Calculated properties

DFT (LDA) run on α-TiNI (space group Pmmn), sheet, 3 layers finished: cleavage energy Ecl = 0.2 J/m^2
DFT-PBE run on GeSiO4 (space group I-4), Ge_Si^0, vs. pure elements, 30 atoms/cell finished: defect formation enthalpy ΔHf = 3.5 eV
DFT-PBEsol run on L10 PdNi (space group P4/mmm) finished: DOS near EF (about ±0.4 eV) = 1.502 states/eV per atom, spin polarisation near the Fermi level = -56.15 %, maximum local spin moment = 0.766 μ_B, direction-averaged Drude plasma frequency = 7.082 eV, free-carrier plasma energy in the ab plane = 7.090 eV, free-carrier plasma energy in the c direction = 7.066 eV
vdW-DF-cx run on O'3-sodium nickelate(100) (space group C2/m), 5.0 Å thick film finished: electron affinity (EA) = 6.1 eV
DFT-PBEsol run on LiInO (space group P4/mmm), In_Li^0, -1.5% biaxial strain in the (001) plane of the ordered structure, 24-atom supercell finished: DOS near EF (about ±0.4 eV) = 0.153 states/eV per atom
HSE06@PBE run on PbF2 (space group Fm-3m), (111) surface, 3.5 Å film finished: electron affinity (EA) = 3.1 eV
DFT-HSE06 run on AlGa3In2As6 (space group Cm) finished: computed bandgap energy = 1.0 eV
DFT-PBEsol run on Sn4Cu(110) (space group Ccce), 5.6 Å thick film finished: workfunction = 4.2 eV
DFT-PBEsol run on full-Heusler MnCo2Si(110), 3.9 Å thick film finished: net magnetic moment μ = 1.1 μB per atom
DFT-PBEsol run on Zn2La (space group Imma) finished: a = 4.615 Å, unit-cell parameter b = 7.530 Å, unit-cell parameter c = 7.300 Å, volumetric mass density = 7.060 g/cm³, average nearest-neighbour interatomic distance = 2.759 Å, shortest interatomic distance = 2.585 Å [expt.: a = 4.677, b = 7.615, c = 7.749 Å (diffraction, on the paper's own axes)]
DFT-PBEsol run on SnCuAuAg(11-20) (space group P3m1), 8.4 Å thick film finished: average nearest-neighbour interatomic distance = 2.567 Å, slab thickness between the outermost nuclei = 6.371 Å, shortest interatomic distance = 2.522 Å
HSE06@PBE run on wurtzite InP (space group P63mc) finished: computed minimum vertical band gap = 1.306 eV [expt.: InP (P63mc): band gap = 1.42 eV (nanostructure, 300 K, photoluminescence)]
DFT-PBEsol run on Mo (space group Im-3m), W substituting for Mo, 12.5% W finished: DOS near EF (about ±0.4 eV) = 0.637 states/eV per atom
DFT-PBEsol run on HgCdTe2 (space group P-4m2) finished: volume = 34 Å³ per atom
PBE+D3(BJ) run on 2H-copper(I) gallium oxide(11-20), 5.9 Å thick film finished: electron affinity (EA) = 4.1 eV
optB88-vdW run on SbSeI (space group Pnma), As substituting for Se, 1 in 8 (remark: doubtful) finished: net μ_spin per cell = 0.497 μ_B, maximum local spin moment = 0.135 μ_B